Mo₃W₅ (space group P2) (at 12 GPa) was studied in PBE, where its volume per atom equals 15.4 Å3/atom.
Within PBE, ZnCdSSe (space group P3m1) (+3.38% shear strain between [0001] and [11-20]) is found to have an E(ε) − E(0) of 1.570 meV/atom and a σ_shear of 0.599 GPa.
Ga₂InYO₆ (space group P3̄m1) was studied in SevenNet-0+D3(BJ) (machine-learned potential), where its heat of formation equals -2.31 eV atom⁻¹.
Within PBE, TiSiC2 (space group P63mc) (on the lattice of HfSiC2) (remark: without LO-TO splitting) is found to have a highest optical phonon frequency at Γ of 671 cm-1.
Within PBE+U, Co₇Gd₄Ge₆ (space group Im3̄m) is found to have a total magnetic moment per atom of 1.71 μB/atom.
Within r²SCAN, hcp Pd (space group P63/mmc) (+2.25% shear strain between [1-100] and [0001]) is found to have a lowest Γ-point phonon frequency excluding acoustic modes (imaginary reported as negative) of 61.35 cm-1.
HgZnSSe (space group R3m) (+2% biaxial strain in the (0001) plane) was studied in PBEsol, where its E(ε) − E(0) equals 5.198 meV/atom and its average of the two in-plane principal stresses (tension taken as positive) equals 1.782 GPa.
LaAsO₄ (lanthanum arsenate) (space group I4₁/amd) (at 4 GPa) was studied in LDA (remark: doubtful), where its minimum distance from As to its nearest neighbors equals 1.695 Å and its longest center-to-vertex distance in the As coordination polyhedron equals 1.695 Å.
In₂BiLaO₆ (space group P3̄m1) was studied in MACE-MPA-0 (machine-learned potential), where its heat of formation equals -2.09 eV atom⁻¹.
Within r²SCAN, Sc₄Y₃N₇ (space group Cm) (-1% biaxial strain in the (001) plane) is found to have an E(ε) − E(0) of 3.776 meV/atom and an average of the two in-plane principal stresses (tension taken as positive) of -4.466 GPa.
Within PBE, Hf₃GeSn₂ (space group P6̄m2) is found to have a heat of formation of -0.17 eV atom⁻¹.
MgSiO₃ (magnesium metasilicate) (space group C2/m) was studied in rigid-ion Morse (force field), where its volume per atom equals 10.2 Å3/atom. As measured, MgSiO3 (Pbca) has a volume of 10.40 Å³/atom (diffraction).